DFT results

At the r²SCANh level, MnTi2Ca2O8 (C2/m, monoclinic) (biaxial ε_∥ = -1%, (001) plane) shows a net moment of 0.23 μB per atom.
According to PET-MAD-S 1.6 (machine-learned potential), Ta2TiSi6 (C222, orthorhombic) has a volume of 14.1 Å³ per atom.
According to EAM (force field), NiPtFe2 (Pmmm, orthorhombic) has a lowest optical phonon at the zone centre (negative if imaginary) of 93.07 cm⁻¹.
According to LAK, NbRuO4 (Cmmm, orthorhombic) (15 GPa) has a theoretical band gap of 0.00 eV.
According to PET-OMat-S (machine-learned potential), GeSi4C (Imm2, orthorhombic) (remark: without LO-TO splitting) has a top optical phonon of 573 cm⁻¹.
According to DFT-r2SCAN, Al4P2AsSb (Pm) has a hole mass (harmonic mean over directions) of 0.267 m_e, a shear modulus (Hill average) of 43.82 GPa, a Young's modulus (Hill average) of 110.0 GPa, a Poisson's ratio (Hill average) of 0.256 and a Vickers hardness (empirical estimate) of 6.617 GPa.
According to DFT-PBE, Cd3PBi (Cmme) (remark: doubtful) has a density of states within about 0.2 eV of the Fermi level of 0.323 states/eV per atom.
According to PBE+U, V2Mn9FeO16 (C2/m) has a lattice constant a of 19.78 Å, a lattice constant b of 6.249 Å, a lattice constant c of 5.536 Å and a β of the conventional cell of 99.60 °.
At the LAK level, TiZrLi4Si2O10 (P4mm, tetragonal) shows a theoretical smallest direct gap of 3.983 eV.
According to DFT (LDA), InAg (P4/mmm, tetragonal) (biaxial ε_∥ = +2.4%, (001) plane) has a strain normal to the (001) plane of -2.833 %.
According to r²SCAN+rVV10, Ge3SiO8 (Pmm2, orthorhombic) has a volume of 9.0 Å³ per atom.
At the r²SCAN+D3(BJ) level, Ga2In6Te3Se5 (Pm, monoclinic) (biaxial ε_∥ = +1%, (001) plane) shows an energy relative to the unstrained cell of 1.461 meV/atom and a mean in-plane stress, positive in tension of 0.778 GPa.
According to GFN1-xTB (tight binding), Co2Si (P63/mmc) has a volume of 10.9 Å³ per atom. In the lab, Co2Si (Pnma) shows a volume of 10.89 Å³/atom (diffraction).
According to RPBE, GeSiO3 (Pm-3m) has a theoretical band gap of 2.60 eV.
According to DFT-PBEsol, BaTeO4 (barium tellurate) (F-43m, cubic) has a theoretical band gap of 2.12 eV.
According to revPBE, SnO2 (Fd-3m) has a theoretical smallest direct gap of 1.284 eV. Experiment gives SnO2 (P42/mnm) a band gap of 3.5 eV (n-type electrode).